We ran HSE06 on a P1 Rb1 Zn1(11-20) slab (P-6m2, no. 187) (slab thickness = 6.1 Å) and found that its calculated smallest direct gap is 1.753 eV.

We ran HSE06 on Al3 As4 In1 (P3m1, no. 156) and found that its calculated smallest direct gap is 1.919 eV.

When a Ni1 O6 Y2 Zn1(11-20) slab (R-3, no. 148) (slab thickness = 8.1 Å) is calculated with HSE06, the calculated smallest direct gap is 2.023 eV.

We ran N12 on a (110)-oriented film of K1 Na2 Sb1 (thickness ~8 Å, Li replacing the outermost Na atoms) and found that its calculated smallest direct gap is 0.222 eV.

When alpha-silver aluminum oxide is calculated with HSE06, the calculated smallest direct gap is 4.196 eV.

We ran GW (G0W0@r2SCAN) on a sheet of Ge2SSe (P21/c) (1 layer) and found that its calculated smallest direct gap is 2.492 eV. When bulk Ge2SSe (alloy, Pnma) is measured, the smallest direct gap is 1.38 eV (polarised absorption and photoreflectance).

We ran revTPSS on Ge1 O4 Si1 (P-42_1m, no. 113) and found that its calculated smallest direct gap is 3.320 eV.

When a Ge1 Mg2 O8 Si2(0 0 1) slab (C2/m, no. 12) (slab thickness = 15.2 Å) is calculated with HSE06, the calculated smallest direct gap is 4.245 eV.

We ran HSE06 on a Pb4 S1 Sn1 Te4(0 1 0) slab (Cm, no. 8) (slab thickness = 9.1 Å) and found that its calculated smallest direct gap is 1.341 eV.

When As1 Cl1 Sr2 (R-3m, no. 166) is calculated with PBEsol+D3(BJ), the calculated smallest direct gap is 1.223 eV.

When a Ba1 Ga1 Ge1 H1(11-20) slab (P3m1, no. 156) (slab thickness = 8.6 Å) is calculated with HISS+SOC, the calculated smallest direct gap is 1.207 eV.

We ran r2SCAN+D3(BJ) on a nanosheet of Ga6 Se1 Te5 (Cm, no. 8) (thickness of 2 layers) and found that its calculated smallest direct gap is 1.583 eV.

We ran HISS on the (010) surface of MgCd2STe2 (Imm2) (6.6 Å film) and found that its calculated smallest direct gap is 2.854 eV.

When Ag1 Au1 K2 S2 (C2/m, no. 12) is calculated with PBEsol, the calculated smallest direct gap is 2.296 eV.

When a (001)-oriented film of Sc1 Se2 (~10 Å thick) is calculated with LDA, the calculated smallest direct gap is 0.972 eV.

When gamma-cuprous iodide (F-43m, no. 216) is calculated with HSE06, the calculated smallest direct gap is 2.642 eV. As measured, it has a band gap of 3.1 eV (zincblende).

We ran r2SCAN on La4 N2 S1 Se2 (C2/m, no. 12) and found that its calculated smallest direct gap is 1.181 eV.

When the (010) surface of BaMgO2 (Pnma) (8.7 Å film) is calculated with HSE06, the calculated smallest direct gap is 3.250 eV.

When Bi2 Ca1 F8 (I4/mmm, no. 139) is calculated with GW (G0W0@r2SCAN), the calculated smallest direct gap is 6.307 eV.

We ran rSCAN on an alpha-gallia(0001) slab (slab thickness = 6.7 Å) and found that its calculated smallest direct gap is 3.721 eV. Measurements on bulk Ga2O3 (α (corundum), R-3c) find a smallest direct gap of 5.3 eV.

When an As2 Ga5 P3(1 0 0) slab (Imm2, no. 44) (slab thickness = 7.8 Å) is calculated with HISS, the calculated smallest direct gap is 2.094 eV. In the lab, GaP0.6As0.4 (alloy, F-43m) shows a smallest direct gap of 2.16 eV (polycrystal, 1e+17 carriers per cm³, 300 K, electroreflectance).

We ran HSE06 on the (100) surface of GaAlSb2 (Pmn21) (8.7 Å film) and found that its calculated smallest direct gap is 1.904 eV.

When a sheet of BiSF (Pnma) (2 layers) is calculated with rVV10, the calculated smallest direct gap is 2.009 eV.

When a sheet of Zr2Sn3S5Se5 (Cm) (2 layers) is calculated with HISS, the calculated smallest direct gap is 1.672 eV.